Simulation summary

Na2PtS2 (space group Cmc2_1), electrons as charge carriers; r²SCAN+SOC; thermopower S with 1e+18 carriers/cm³ at 300 K: -587 μV/K; thermopower S with 1e+19 carriers/cm³ at 300 K: -390 μV/K; thermopower S with 1e+20 carriers/cm³ at 300 K: -202 μV/K; thermopower S with 1e+21 carriers/cm³ at 300 K: -64 μV/K
TmBi2O4I (space group P4/mmm), at 600 kelvin; DFT-r2SCAN; median free path ℓ of the phonons that carry heat: 6.8 nm; median speed of heat-carrying phonons: 1.9 km/s; median relaxation time τ of the heat carriers: 4.0 ps
Y2Se2S (space group Cmcm); DFT-r2SCAN; theoretical smallest direct band-gap energy Eg,dir: 1.39 eV
Sr2BiAlS5 (space group Cmc2_1), mobile holes (h⁺); HSE06+SOC; peak thermoelectric power factor per relaxation time at 300 K: 12 ×10¹⁰ W/(m K² s); peak thermoelectric power factor per relaxation time at 600 K: 24 ×10¹⁰ W/(m K² s); peak thermoelectric power factor per relaxation time at 900 K: 30 ×10¹⁰ W/(m K² s)
tetragonal zircon bismuth vanadate (space group I4_1/amd), electrons as charge carriers; HSE06+SOC; thermopower S with 1e+18 carriers/cm³ at 300 K: -668 μV/K; thermopower S with 1e+19 carriers/cm³ at 300 K: -470 μV/K; thermopower S with 1e+20 carriers/cm³ at 300 K: -275 μV/K; thermopower S with 1e+21 carriers/cm³ at 300 K: -100 μV/K
ZnBeS2 (space group R3m); DFT-r2SCAN; highest longitudinal-optic (LO) polar mode frequency: 633 cm^-1
NaNiIO6 (space group P312), electrons as charge carriers; HSE06+SOC; thermopower S with 1e+18 carriers/cm³ at 900 K: -817 μV/K; thermopower S with 1e+19 carriers/cm³ at 900 K: -619 μV/K; thermopower S with 1e+20 carriers/cm³ at 900 K: -420 μV/K; thermopower S with 1e+21 carriers/cm³ at 900 K: -223 μV/K
Bi2PdO4 (space group P4/ncc), at 300 K; DFT-r2SCAN; lattice thermal conductivity κL: 5.1 W/m·K; lattice thermal conductivity without isotope scattering: 5.1 W/m·K; lattice thermal conductivity at a grain size of 100 nm: 3.2 W/m·K; lattice heat diffusivity: 2.4 mm²/s; isochoric heat capacity Cv: 2.16 MJ/(m³ K); heat-capacity-weighted phonon–phonon linewidth in per cent of frequency: 2.2
HT-lithium cobalt oxide; r²SCAN+U; single-axis rms displacement u_rms (Li, 298 K): 0.107 Å; single-axis rms displacement u_rms (Co, 298 K): 0.049 Å; single-axis rms displacement u_rms (O, 298 K): 0.062 Å
SrSb2F12 (space group P-1), mobile holes (h⁺); r²SCAN+SOC (remark: The holes are so heavy that they may hop rather than move in bands, which the calculation assumes); thermopower S with 1e+18 carriers/cm³ at 900 K: 923 μV/K; thermopower S with 1e+19 carriers/cm³ at 900 K: 724 μV/K; thermopower S with 1e+20 carriers/cm³ at 900 K: 526 μV/K; thermopower S with 1e+21 carriers/cm³ at 900 K: 328 μV/K
SbS2 (space group C2/m), holes; HSE06+SOC; thermopower S with 1e+18 carriers/cm³ at 900 K: 758 μV/K; thermopower S with 1e+19 carriers/cm³ at 900 K: 567 μV/K; thermopower S with 1e+20 carriers/cm³ at 900 K: 371 μV/K; thermopower S with 1e+21 carriers/cm³ at 900 K: 181 μV/K
TbMoO4Cl (space group C2/m), holes; r²SCAN+SOC; thermopower S with 1e+18 carriers/cm³ at 600 K: 749 μV/K; thermopower S with 1e+19 carriers/cm³ at 600 K: 550 μV/K; thermopower S with 1e+20 carriers/cm³ at 600 K: 351 μV/K; thermopower S with 1e+21 carriers/cm³ at 600 K: 143 μV/K
Rb2PO3F (rubidium monofluorophosphate) (space group Pnma); DFT-r2SCAN; phonon contribution to the Helmholtz free energy (T = 50 K): 65 meV per atom; phonon contribution to the Helmholtz free energy (T = 100 K): 60 meV per atom; phonon contribution to the Helmholtz free energy (T = 200 K): 41 meV per atom; phonon contribution to the Helmholtz free energy (T = 298 K): 14 meV per atom; phonon contribution to the Helmholtz free energy (T = 600 K): -105 meV per atom; phonon contribution to the Helmholtz free energy (T = 1000 K): -316 meV per atom
Ca2ZnMoO6 (space group P2_1/c), at 300 kelvin; DFT-r2SCAN; lattice thermal conductivity κL: 3.3 W/m·K; lattice thermal conductivity without isotope scattering: 3.3 W/m·K; lattice thermal conductivity at a grain size of 100 nm: 2.7 W/m·K; lattice heat diffusivity: 1.2 mm²/s; isochoric heat capacity Cv: 2.83 MJ/(m³ K); heat-capacity-weighted phonon–phonon linewidth in per cent of frequency: 3.4
SrAgSeF (space group P4/nmm), electrons as charge carriers; r²SCAN+SOC; thermopower S with 1e+18 carriers/cm³ at 600 K: -435 μV/K; thermopower S with 1e+19 carriers/cm³ at 600 K: -243 μV/K; thermopower S with 1e+20 carriers/cm³ at 600 K: -89 μV/K
ullmannite-type PdSbS; PBEsol+SOC; relative increase in electrical resistivity with temperature at 300 K: 0.37 % per K; electrical resistivity at 77 K: 7.8 uOhm cm; 8 nm wire resistivity at 300 K along the best of three axes: 110 uOhm cm; current-weighted carrier mean free path ℓ (300 K): 8.7 nm; Drude relaxation time at 300 K: 13 fs; Wiedemann–Franz estimate of κe at T = 300 K: 14 W/m·K
KSn(SO4)F (space group P-1), electrons as charge carriers; HSE06+SOC; thermopower S with 1e+18 carriers/cm³ at 600 K: -723 μV/K; thermopower S with 1e+19 carriers/cm³ at 600 K: -525 μV/K; thermopower S with 1e+20 carriers/cm³ at 600 K: -330 μV/K; thermopower S with 1e+21 carriers/cm³ at 600 K: -145 μV/K
double perovskite Sr2HoSbO6; DFT-r2SCAN; single-axis rms displacement u_rms (Sr, 0 K): 0.041 Å; single-axis rms displacement u_rms (Ho, 0 K): 0.029 Å; single-axis rms displacement u_rms (Sb, 0 K): 0.027 Å; single-axis rms displacement u_rms (O, 0 K): 0.059 Å
HgF2 (space group Fm-3m); r²SCAN+SOC (remark: The undoped crystal's own electrons and holes change the coefficient by 10 μV/K or more up to 10¹⁸ per cm³ at 900 K, and the second set's often at heavier doping and lower temperature too. Those values hang on the gap, and on giving electrons and holes the same relaxation time. r2SCAN usually makes a gap too narrow. HSE06 gives these bands a gap of 2.48 eV); intrinsic σ/τ at 600 K: 0.00021 ×10¹⁸ per Ω m s; intrinsic σ/τ at 900 K: 0.014 ×10¹⁸ per Ω m s
Ba(SCN)2 (barium thiocyanate) (space group C2/c); DFT-r2SCAN; single-axis rms displacement u_rms (Ba, 0 K): 0.044 Å; single-axis rms displacement u_rms (C, 0 K): 0.071 Å; single-axis rms displacement u_rms (N, 0 K): 0.080 Å; single-axis rms displacement u_rms (S, 0 K): 0.079 Å
Fe3Sb4O6F6 (space group R3m); DFT-HSE06; high-frequency relative permittivity: 3.29; n: 1.81; double refraction: 0.003; R (below Eg): 0.084; electronic contribution to the polarizability: 29.5 Å³ per formula unit
YGaO3 (space group C2/c), at 300 K; DFT-r2SCAN; a-axis lattice thermal conductivity of a single 100 nm grain: 3.6 W/m·K; κL along b in a single 100 nm grain: 3.0 W/m·K; lattice thermal conductivity along the c axis within a single 100 nm grain: 4.9 W/m·K
hexagonal lithium iodate, at 300 kelvin; DFT-r2SCAN; lattice thermal conductivity along the a axis: 2.2 W/m·K; phonon thermal conductivity along b: 2.2 W/m·K; κph ∥ c: 2.5 W/m·K [experiment: thermal conductivity 1.27 W/(m K) (in the basal plane, 298 K), thermal conductivity 0.65 W/(m K) (along c, 300 K)]
Rb3Sc3ThTe8 (space group R-3m); r²SCAN+rVV10; constant-volume specific heat capacity at 298 K: 0.222 J/(g K)
LiReO2F4 (space group P-42_1m); r²SCAN and r²SCAN+rVV10 (remark: has imaginary modes); highest longitudinal-optic (LO) polar mode frequency: 1064 cm^-1
ZnO (zinc oxide) (space group P6_3mc); DFT-r2SCAN; Fröhlich coupling constant α for electrons: 0.704; polaron binding energy for electrons: 49 meV; effective mass of the electron polaron: 0.22 m0; Fröhlich coupling constant α for holes: 2.14; polaron binding energy for holes: 153 meV; mean longitudinal optical phonon energy: 69 meV
MgZn3S4 (space group Pm); DFT-r2SCAN (remark: signs depend on the cell's orientation); piezoelectric stress coefficient e11: -0.28 C/m2; piezoelectric stress coefficient e12: 0.17 C/m2; piezoelectric stress coefficient e13: 0.18 C/m2; piezoelectric stress coefficient e15: 0.00 C/m2; piezoelectric stress coefficient e24: 0.10 C/m2; piezoelectric stress coefficient e26: 0.15 C/m2
Ir2NbAl (space group P4/mmm); DFT-r2SCAN; electron–phonon coupling constant λ: 0.55; relative contribution of the three lowest phonon branches to λ: 61 %; Tc: 1.6 K; anisotropic Tc: 3.7 K; Tc (McMillan): 1.8 K; superconducting transition temperature from the Allen–Dynes formula: 1.8 K
MgSb2S4 (space group C2/m); r²SCAN+rVV10; mean atomic volume: 26 Å³/atom
CuMg2AlSe4 (space group I-42m), at 300 kelvin; DFT-r2SCAN; lattice thermal conductivity κL: 5.5 W/m·K; lattice thermal conductivity without isotope scattering: 5.6 W/m·K; lattice thermal conductivity at a grain size of 100 nm: 2.9 W/m·K; lattice heat diffusivity: 3.4 mm²/s; isochoric heat capacity Cv: 1.59 MJ/(m³ K); heat-capacity-weighted phonon–phonon linewidth in per cent of frequency: 1.8
SrCu2Si2 (space group I4/mmm); DFT-r2SCAN; plasma frequency along the a axis: 5.5 eV; Drude plasma energy ħω_p in the c direction: 6.5 eV
Ge2SeS (space group Pmc2_1); r²SCAN+rVV10; percentage change in lattice constant a for a volume change of 1%: 0.00; Δb/b (%) per 1% ΔV/V: 0.55; relative change in cell parameter c (%) for a relative volume change of 1%: 0.45